Calculated properties

Within DFT (r2SCAN), La2IrIn8 in P4/mmm, tetragonal (+2% uniaxial strain along [110]) is found to have an electronic density of states near the Fermi level (within about 0.4 eV) of 0.386 states/eV per atom, an E_strained − E_unstrained of 2.874 meV atom⁻¹ and a uniaxial stress (+ tensile, − compressive) of 1.667 GPa.
Sc2SeTe2 in R3m was studied in r²SCAN+rVV10, where its directionally averaged hole effective mass (harmonic mean) equals 0.306 m_0.
As measured, SrCuSF (P4/nmm) has a volume of 16.94 Å³/atom (diffraction). Within PET-MAD-S 1.6+D3(BJ) (machine-learned potential), SrCuSF in P4/nmm, tetragonal is found to have a cell volume per atom of 16.5 Å³ per atom.
Within HSEsol, L10 AuCu in P4/mmm, tetragonal is found to have an electronic density of states near the Fermi level (within about 0.2 eV) of 0.239 states/eV per atom.
BaPd2AsSb in I4/mmm, tetragonal was studied in DFT (r2SCAN), where its electronic density of states near the Fermi level (within about 0.2 eV) equals 0.396 states/eV per atom.
In experiments on unstrained Li3TaO4 (C2/c), the smallest direct gap is 4.85 eV (diffuse reflectance). β-Li3TaO4 (+2% uniaxial strain along [001]) was studied in hybrid DFT (HSE06), where its calculated minimum direct band gap equals 6.295 eV, its E_strained − E_unstrained equals 1.569 meV atom⁻¹ and its uniaxial stress (+ tensile, − compressive) equals 2.706 GPa.
Within DFT (r2SCAN), AlSiO3 in P-31m (+2% uniaxial strain along [1-100]) is found to have a directionally averaged hole effective mass (harmonic mean) of 0.852 m_0, an E_strained − E_unstrained of 4.313 meV atom⁻¹ and a uniaxial stress (+ tensile, − compressive) of 6.358 GPa.
In experiments on unstrained AlAs (F-43m), the volume is 22.67 Å³/atom (diffraction). Within DFT (r2SCAN), NiAs-type AlAs in P63/mmc, hexagonal (+2% uniaxial strain along [0001]) is found to have a cell volume per atom of 18.2 Å³ per atom.
Within DFT (LDA), HfPd in P4/nmm, tetragonal (-3% biaxial strain in the (110) plane) is found to have an electronic density of states near the Fermi level (within about 0.2 eV) of 0.813 states/eV per atom and an avg. Fermi velocity vF of 2.969 10⁵ m/s.
AgHfNbC in P2/m, monoclinic was studied in r²SCAN+SOC, where its electronic density of states near the Fermi level (within about 0.2 eV) equals 0.276 states/eV per atom.
Within DFT (r2SCAN), Zn2SnSiAs4 in I-42m, tetragonal is found to have a lattice parameter along the a axis of 5.703 Å, a c lattice constant of 11.43 Å, a mass density of 5.158 g/cm³ and a ⟨dNN⟩ of 2.426 Å.
Within rev-vdW-DF2, TiSn3S7Te in P3m1, trigonal (-1.2% uniaxial strain along [11-20]) is found to have an E_strained − E_unstrained of 0.378 meV atom⁻¹ and a uniaxial stress (+ tensile, − compressive) of -0.681 GPa.
Within DFT-PBEsol, tetragonal BaTiO3 in P4mm (-1.2% uniaxial strain along [110]) (remark: doubtful) is found to have a minimum optical phonon frequency ω_min at the Γ point (imaginary modes negative) of -30.38 cm⁻¹.
Within DFT (r2SCAN), KIrO2 in P-3m1, trigonal is found to have an average electron effective mass of 0.94 m_0.
HgMoO4 in C2/c was studied in DFT (r2SCAN), where its directionally averaged hole effective mass (harmonic mean) equals 1.353 m_0.
Within hybrid DFT (HSE06), Ba2BiI in R-3m is found to have a lattice parameter along the a axis of 5.131 Å, a c lattice constant of 24.94 Å, a mass density of 5.349 g/cm³ and a ⟨dNN⟩ of 3.550 Å.
C9H6FNO3Se in P-1, triclinic (on the lattice of C9H6FNO3S) was studied in r²SCAN+D3(BJ) (remark: doubtful: two programs disagree under rVV10), where its directionally averaged hole effective mass (harmonic mean) equals 3.398 m_0.
Within hybrid DFT (HSE06), InAlSe2 in I-42d (at 0.5 GPa) is found to have a calculated minimum direct band gap of 2.292 eV and a directionally averaged hole effective mass (harmonic mean) of 0.446 m_0.
Within HSEsol, KMnBiCl6 in P312, trigonal (spins alternating (10-11) planes) is found to have a magnetic moment of 0.00 μB/atom.
Ge2Sn4Se5Te in P3m1, trigonal was studied in DFT (LDA) (remark: doubtful: it includes the strain energy of another functional's geometry), where its enthalpy of formation equals -0.33 eV/atom.
TiWRu3Al3 in Pmm2, orthorhombic was studied in OFR2, where its electronic density of states near the Fermi level (within about 0.2 eV) equals 0.734 states/eV per atom.
NaBaZnSb in F-43m, cubic (on the lattice of NaBaHgSb) was studied in DFT (LDA), where its average electron effective mass equals 0.19 m_0.
Within r²SCAN+rVV10, C32H34N2O2Se2 in P-1, triclinic is found to have an enthalpy of formation of -0.12 eV/atom.
Within HISS, C5H10N10S2 in P-1, triclinic is found to have a calculated minimum direct band gap of 2.582 eV.
Within vdW-DF3-opt1, TaNbSe in P4mm, tetragonal (on the lattice of TaNbS) is found to have an electronic density of states near the Fermi level (within about 0.2 eV) of 0.494 states/eV per atom.
YbBi2O4I in P4/mmm, tetragonal was studied in DFT (r2SCAN), where its c44 equals 17.42 GPa, its νH equals 0.265, its longitudinal sound speed in the polycrystalline material equals 3.101 km/s, its aggregate shear-wave velocity VS equals 1.753 km/s and its Debye temperature (elastic) equals 219.5 K.
MgMnRu2 in R-3m, rhombohedral was studied in hybrid DFT (HSE06) (remark: doubtful), where its enthalpy of formation equals 0.12 eV/atom.
Within hybrid DFT (HSE06), FeAlO4 in P21/c, monoclinic (remark: not the ground state) is found to have a max. atomic spin moment ms of 2.621 μB.
Within hybrid DFT (HSE06), Cs2UO4 in I4/mmm is found to have a calculated bandgap of 3.70 eV.
Within sX-LDA, AlIn2Se3 in P1, triclinic (+1.2% uniaxial strain along [010]) is found to have a calculated minimum direct band gap of 1.352 eV.
YPtAu4 in F-43m, cubic was studied in DFT (r2SCAN), where its enthalpy of formation equals -0.46 eV/atom.
Within PET-OMat-S (machine-learned potential), Zr2Nb2Si3 in C2/m is found to have a Voigt–Reuss–Hill shear modulus of 59.78 GPa, a Hill Young's modulus EH of 156.0 GPa, a νH of 0.304, a longitudinal sound speed in the polycrystalline material of 5.999 km/s, an aggregate shear-wave velocity VS of 3.181 km/s and a Debye temperature (elastic) of 402.6 K.